DyCuOSe (space group P4/nmm) was studied in DFT-r2SCAN, where its volume equals 16.3 Å³/atom.
mullite-type PrMn₂O₅ was studied in r2SCAN+U, where its volume equals 11.8 Å³/atom. In the lab, it shows a volume of 11.64 Å³/atom (diffraction).
Within r2SCAN+rVV10, Ga₄SnSb₂Te (space group I4̄2m) is found to have a volume of 28.9 Å³/atom.
the calcium germanide Ca₅Ge₃ (space group I4/mcm) was studied in DFT-r2SCAN, where its volume equals 27.3 Å³/atom. Experiment gives it a volume of 27.69 Å³/atom (diffraction).
Within DFT-r2SCAN, DyPdGa intermetallic (space group Pnma) is found to have a volume of 19.4 Å³/atom.
Within r2SCAN+rVV10, Sc₃Rh intermetallic (space group P6₃/mmc) (treated as non-magnetic) is found to have a volume of 19.7 Å³/atom.
Within DFT-PBEsol, the chromium boride Cr₃B₄ (space group Immm) is found to have a volume of 7.8 Å³/atom. When it is measured, the volume is 8.20 Å³/atom (diffraction).
Rh₄In₃Ga intermetallic (space group P4/mmm) was studied in DFT-r2SCAN, where its volume equals 15.7 Å³/atom.
Within DFT-r2SCAN, ThGe2 (space group Cmmm) is found to have a volume of 23.5 Å³/atom.
Within r2SCAN+rVV10, the strontium zirconium nitride Sr₄ZrN₄ (space group P1̄) is found to have a volume of 19.5 Å³/atom.
Within r2SCAN+rVV10, the lanthanum iridium iodide La₄Ir₂I₃ (space group P3̄m1) is found to have a volume of 33.1 Å³/atom.
Within r2SCANh, Bi17Sc6O33(BO3) (space group P1) is found to have a volume of 15.9 Å³/atom.
wurtzite boron monophosphide (space group P6₃mc) was studied in DFT-r2SCAN, where its volume equals 11.7 Å³/atom. In experiments on BP (F-43m), the volume is 11.68 Å³/atom (diffraction).
Within DFT-HSE06, Cs₂₄Cr₇O₂₅(SeO₃) (space group P1) is found to have a volume of 24.3 Å³/atom.
BaB₄Se₇ (space group Pmn2₁) was studied in DFT-r2SCAN, where its volume equals 19.9 Å³/atom.
the mercury bismuth arsenide HgBiAs (space group R3m) (treated as non-magnetic) was studied in r2SCAN+rVV10, where its volume equals 29.4 Å³/atom.